| Compound | Symmetry | System | lab value | Functional | Volume [Å³ per atom] |
|---|---|---|---|---|---|
| CsCl-type CoSc | - | - | volume 15.55 Å³/atom (diffraction) | HSE06 | 16.7 |
| tetragonal AlIn2Mg | No. 119 | - | - | LAK | 22.6 |
| tetragonal K2Se4TlV | No. 121 | at 1 GPa | - | PET-OMat-S+D3(BJ) (machine-learned potential) | 28.0 |
| monoclinic As2Hg3In3PSe3 | No. 8 | +3% biaxial strain in the (010) plane | - | HISS+SOC | 28.8 |